Computed values

Within HSE06, Sc2Mn3ZnCd3 (space group Cm) is found to have a V/N of 16.5 Å³/atom.
CdDy$_2$Pd$_2$ (space group No. 127) was studied in PET-OMat-S (machine-learned potential), where its V/N equals 22.3 Å³/atom.
AlGaLi$_2$SeTe$_3$ (space group No. 1) was studied in r²SCAN, where its V/N equals 28.3 Å³/atom.
Within PET-OMat-S (machine-learned potential), NpS (neptunium monosulfide) (space group No. 225) is found to have a V/N of 20.8 Å³/atom.
AsNi$_{10}$PV$_2$ (space group No. 139) was studied in LDA, where its V/N equals 11.2 Å³/atom.
AgB$_2$BaS$_6$Sr (space group No. 8) was studied in r2SCAN+D3(BJ), where its V/N equals 22.0 Å³/atom.
Within r²SCAN, GaNi$_6$Ta (space group No. 123) is found to have a V/N of 11.5 Å³/atom.
BaCa$_2$SrTe$_8$ (space group No. 89) was studied in PET-MAD-S 1.6 (machine-learned potential), where its V/N equals 34.3 Å³/atom.
Within SevenNet-l3i5 (machine-learned potential), Pd$_6$TiZr (space group No. 194) is found to have a V/N of 15.9 Å³/atom.
Within GGA-PBEsol, TiRuBi2O8 (space group Amm2) is found to have a V/N of 12.9 Å³/atom.
Ga$_3$NbZr$_4$ (space group No. 140) was studied in GGA-PBEsol, where its V/N equals 18.7 Å³/atom.
monoclinic NiTi was studied in GGA-PBEsol (remark: doubtful: it relaxed to a cell whose proportions differ from the given one's by over 8%), where its V/N equals 13.3 Å³/atom. Experimentally, it has a volume of 13.68 Å³/atom (diffraction).
HfO$_6$V$_2$ (space group No. 12) was studied in r²SCAN, where its V/N equals 13.6 Å³/atom.
Al$_2$PSb (space group No. 122) was studied in HSE06, where its V/N equals 25.8 Å³/atom.
Within r2SCAN+rVV10, Cr$_4$FeNb$_5$ (space group No. 123) is found to have a V/N of 14.7 Å³/atom.
Within GGA-PBEsol, Sc6S2Se (space group C2/m) is found to have a V/N of 19.2 Å³/atom.
Within GGA-PBEsol, GdLaO$_2$ (space group No. 166) is found to have a V/N of 15.3 Å³/atom.
AgAs$_3$SiSn (space group No. 1) was studied in LDA, where its V/N equals 24.0 Å³/atom.
Ba$_3$Co$_4$Rh$_4$Sn$_8$Sr (space group No. 107) was studied in HSE06, where its V/N equals 21.7 Å³/atom.
Within HSE06, In$_2$O$_5$Zn$_2$ (space group No. 160) is found to have a V/N of 12.9 Å³/atom.
Cu$_4$Ge (space group No. 87) was studied in r2SCAN-L, where its V/N equals 12.5 Å³/atom.
CoFe$_2$Ni$_3$ (space group No. 164) was studied in r²SCAN, where its V/N equals 11.0 Å³/atom.
Within GGA-PBEsol, Al$_6$As$_5$P (space group No. 5) is found to have a V/N of 22.4 Å³/atom.
Within GGA-PBEsol, KNaO$_4$RbRe (space group No. 82) is found to have a V/N of 17.7 Å³/atom.